At the HSE06 level, γ-Sr2GeSe4 shows a theoretical smallest valence-to-conduction band separation at the same k-point of 2.70 eV. Experiment gives it a band gap of 2.0 eV (optical).
At the r2SCAN+U level, Cr2Ta2O11 (space group P21/m) shows a formation energy of -2.34 eV per atom.
At the strained cells' levels (r2SCAN, without spin-orbit coupling) level, CuZn2GaS4 (space group I-42m) shows a conduction-band deformation potential of 6.9 eV.
At the Boltzmann equation in r2SCAN level, ordered Cd0.8Zn0.2O (space group I-4, #82) shows a coherence fraction κ_C/(κ_P + κ_C) at 300 K from r2SCAN BTE calculations of 2.55 %, a ratio of largest to smallest principal lattice thermal conductivity at 300 K from the phonon Boltzmann equation at the r²SCAN level of 1.07, a lowest directional κ_L at 300 K (r2SCAN, phonon BTE) of 7.49 W m-1 K-1, a mean relative phonon linewidth at 300 K (r2SCAN) of 1.3 % and a BTE-calculated mean phonon thermal conductivity κ_ph at 300 K using the r²SCAN functional of 7.84 W m-1 K-1.
At the r²SCAN level, Sr2ZnAl (space group Amm2) shows a total magnetic moment per atom of 0.00 μ_B/atom.
At the perturbation theory (r2SCAN) level, Sr3InP3 (space group Pnma) shows an electronic dielectric constant supplied to AMSET of 7.9.
According to HSE06, RbLaSi(CN2)4 (space group I-4, #82) has a theoretical smallest valence-to-conduction band separation at the same k-point of 5.92 eV.
At the HSE06 level, TbZnSbO (space group P4/nmm) (remark: 4f levels left out) shows a theoretical smallest valence-to-conduction band separation at the same k-point of 1.15 eV and a theoretical band-gap energy (incl. SOC) of 0.63 eV.
According to linear response in r2SCAN, Ti6C4As (space group Cmcm, #63) has an EPC constant λ of 0.15.
According to r2SCAN+rVV10, a Na7Cd5(110) slab (space group C2/m, #12) (remark: perhaps lowered by a distortion) has a surface energy of 0.43 J/m2.
According to r²SCAN, the (10-11) surface of ErNi3Al9 (space group R32) (no spin) has a surface energy of 1.73 J/m2.
According to PBEsol, the (010) surface of Sc5Ge4 (space group Pnma) has a work function φ of 4.80 eV.
According to r²SCAN, an Ag2CdSiTe3S(010) slab (space group Cm, #8) has a surface energy of 0.36 J/m2.
At the HSE06, on the structure from r2SCAN+rVV10 level, Pb15TiO17 (space group Pmm2, #25) shows an optical dielectric constant ε_∞ calculated with HSE06 of 5.80.
At the r2SCAN+rVV10 level, Mn3Pd7 (space group C2/m, #12) shows an atomic volume of 14.7 Å3/atom.
According to Boltzmann equation in the hybrid HSE06, sulvanite-type Cu3VTe4 has a κ_C/(κ_P + κ_C) at 300 K (phonon BTE, HSE06) of 0.93 %, a ratio of maximum to minimum directional lattice thermal conductivity at 300 K from the Boltzmann transport equation with HSE06 of 1.00, a lowest directional lattice thermal conductivity at 300 K from the Boltzmann transport equation with HSE06 of 5.28 W m-1 K-1, a mode-averaged relative phonon linewidth ⟨Γ/ω⟩ (HSE06 + BTE, 300 K) of 1.04 % and a Tr(κ_ph)/3 at 300 K at the HSE06 level of 5.28 W m-1 K-1.